Formula, Space group, Case, measured, Functional, Remark, Volume per atom [Å³ per atom]
FeRu3, "I4/mmm, #139", -, -, r2SCAN meta-GGA, not the ground state, 13.2
Ti2TaVGe2, "Immm, #71", -, -, r2SCAN meta-GGA, -, 15.9
Pd2AuTe6, P-31m, -, -, r2SCAN meta-GGA, -, 25.4
B1 LaSb, -, -, volume = 33.93 Å³/atom (diffraction), r2SCAN meta-GGA, -, 35.3
MnCoNi14, "Amm2, #38", -, -, r2SCAN meta-GGA, -, 10.7
Ca2FeO3Cl, "P4/nmm, #129", -1% biaxial strain parallel to (001), unstrained Ca2FeO3Cl (P4/nmm): volume = 14.44 Å³/atom (diffraction), SevenNet-l3i5 (machine-learned potential), -, 15.0
ScNbF8, Amm2, -, -, HSE06+D3, -, 12.1
YGaBr6, "Fm-3m, #225", -, -, HSE06 hybrid DFT, -, 37.4
Cs2IrF6, "Fm-3m, #225", -, "Cs2IrF6 (P-3m1): volume = 18.78 Å³/atom (296 K, diffraction)", r2SCAN meta-GGA, -, 20.3
LaIrAs, I41md, -, -, DFT (PBEsol), -, 21.6
BiAgSeTe, "R-3m, #166", -, -, MACE-MPA-0+D3(BJ) (machine-learned potential), -, 28.2
Ga3AlN2As2, Pm, -, -, PET-OMat-S (machine-learned potential), -, 16.8